Simulation summary

Calculations on β-CuN3 with r2SCAN+rVV10 yield a magnetic moment of 0.00 μB/atom.
Calculations on KZr2Se4 [P2/m, No. 10] with DFT-PBE yield a volumetric mass density of 4.37 g/cm³, an E_hull (compound itself excluded from the hull) of -51 meV/atom, an atomisation energy per atom of 4.82 eV per atom and a density of states at the Fermi level of 0.38 per eV per atom.
With DFT-PBE, we obtain for Hf2Mo3Re [R-3m, No. 166] a magnetic moment of 0.00 μB/atom.
Calculations on LiGaSi2N4 [I-42m, No. 121] with DFT-r2SCAN yield a calculated electronic band gap of 3.70 eV.
Calculations on Ba2LaScO5 [Ima2, No. 46] with DFT-r2SCAN yield a formation energy of -3.33 eV per atom.
Calculations on MgMnAu5Zn3 [R3m] with DFT-r2SCAN yield a magnetic moment of 0.44 μB/atom.
With DFT-r2SCAN, we obtain for ScAgPb [P63mc, No. 186] a volumetric mass density of 8.81 g/cm³, an E_hull (compound itself excluded from the hull) of 22 meV/atom, an atomisation energy per atom of 3.57 eV per atom and a density of states at the Fermi level of 0.18 per eV per atom.
Calculations on a fourfold-coordinated vacancy adjacent to two Sc dopants in HfO2 at Δμ(O) = −3 eV with r2SCAN (Freysoldt) yield an energy depth of the first captured electron of 1.45 eV and a first-electron relaxation energy of 1.06 eV.
Calculations on the LiLa2Rh2 (100) surface [P4/mbm, No. 127] (another cut of the same face) with DFT-r2SCAN yield a work function Φ of 2.49 eV.
Calculations on GeI2 [R-3m] with DFT-HSE06 yield a calculated E_g (direct) of 2.63 eV. As measured, GeI2 (P-3m1) has a band gap of 2.59 eV (optical measurement).
With DFT-HSE06, we obtain for scheelite-type PbWO4 [I41/a] a calculated electronic band gap of 4.31 eV. As measured, PbWO4 (I41/a) has a band gap of 4.7 eV (thermoluminescence and photocurrent).
With DFT-PBE, we obtain for Ba2Ir3PtSn4 [P4mm, No. 99] a formation energy of -0.51 eV per atom.
With DFT-r2SCAN, we obtain for the La3Pt4Cu4 (011) surface [Immm, No. 71] (remark: on (011), nearest to La and Pt) a r2SCAN dissociative adsorption energy of CH4 (adjacent fragments) of 0.35 eV.
With DFT-r2SCAN, we obtain for LiBaRh4 [P-6m2] a volume of 17.7 Å³/atom.
Calculations on Ni2OsIr2 [C2/m] with DFT-r2SCAN yield a magnetic moment of 0.00 μB/atom.
Calculations on BaTh3Si4 [Pmmn] with DFT-PBE yield a magnetic moment of 0.00 μB/atom.
Calculations on SrMnO3 [Pm-3m, No. 221] with r2SCAN+U yield a volume of 11.0 Å³/atom. As measured, SrMnO3 (P63/mmc) has a volume of 11.64 Å³/atom (diffraction).
With DFT-r2SCAN, we obtain for C54 TiGe2 [Fddd] a volume of 15.8 Å³/atom. Experimentally, it has a volume of 15.97 Å³/atom (diffraction).
Calculations on the Y2HgSe4 (010) surface [P2/c, No. 13] with r2SCAN+rVV10 yield an E_surf of 0.19 J/m^2.
Calculations on the InOBr (001) surface [Pmmn, No. 59] with r2SCAN+rVV10 yield an E_surf of 0.11 J/m^2.
With DFT-PBE, we obtain for Lu2In [P63/mmc, No. 194] a formation energy of -0.32 eV per atom.
With DFT-r2SCAN, we obtain for cubic double perovskite Sr2AlTaO6 a volumetric mass density of 6.74 g/cm³, an E_hull (compound itself excluded from the hull) of -60 meV/atom and an atomisation energy per atom of 6.59 eV per atom.
With DD-r2SCANH, we obtain for CaO a calculated electronic band gap of 6.73 eV. In experiments on it, the band gap is 6.9 eV (direct, optical).
Calculations on the LaAgPb (10-12) surface [P63mc, No. 186] with DFT-r2SCAN yield a ΔE_ads of undissociated CH4 at the r²SCAN level of -0.23 eV.
With HSE06 (33% exact exchange in cubic BN) defect energies in mass action, we obtain for BP, doped with 10^19.8 cm⁻³ Be, grown at 1100 °C with anion share 0.25 a decimal logarithm of the hole number density per cubic centimetre of 19.78, a log10 of the solubility limit in cm⁻³ of 19.09 and a solute supersaturation Δμ of 0.399 eV.
With RPBE, we obtain for the TmNi4In (100) surface [F-43m, No. 216] an E_ads(H) from RPBE of -0.49 eV, an E_ads of CH3 (RPBE) of 0.60 eV and a RPBE adsorption energy of H relative to that of CH3 of -1.09 eV.
Calculations on CuGaCl4 [P-43n] with DD-r2SCANH with spin-orbit coupling yield a DD-r2SCANH minimum direct gap minus fundamental gap of 0.00 eV.
Calculations on SiC: 4H-SiC with 3 N added and 1 C removed, structure 8aca80 with PBEsol yield an E − E_start of -1.11 eV.
With DFT-r2SCAN, we obtain for Na6AuSc5O12 [C2/m, No. 12] a volumetric mass density of 4.37 g/cm³ and an E_hull (compound itself excluded from the hull) of 47 meV/atom.
Calculations on the GaInAsSb-on-InAs stack (InAs strain +1%, cation-first sequence) with DFT-PBEsol yield a magnitude of the lattice strain in the barrier layer of 0.876 %.
With DFT-r2SCAN, we obtain for the WNiP (111) surface [Pnma, No. 62] (without spin polarization) a work function Φ of 4.52 eV.
Calculations on a zb-BN layer (thickness d = 20 µm, doping N = 6 × 10¹⁵ cm⁻³) with DFT-PBEsol yield an excess energy over the binary phases of 0.0 meV/atom.